## Al3In3P3Sb2As(10-10) in P31m, trigonal, film thickness 6.3 Å
RPBE+D3 results
E_vac − E_VBM: 5.04 eV

## Pb2SSe in R-3m, neutral Se-on-Pb antisite, 28-atom cell
HSE06 results
computed widest DOS gap near the Fermi level E_F: 1.136 eV
computed gap between the highest occupied and lowest unoccupied levels: 1.136 eV
experimental value: undoped PbS0.5Se0.5 (alloy, Fm-3m): band gap = 0.33 eV (300 K)

## CuAuSb2(10-10) in P-3m1, trigonal, film thickness 3.7 Å
PBEsol results
remark: doubtful
density of states within about 0.2 eV of the Fermi energy: 0.226 states/eV per atom

## CoFe3(010) in Immm, orthorhombic, film thickness 5.9 Å
LDA results
work function φ: 4.63 eV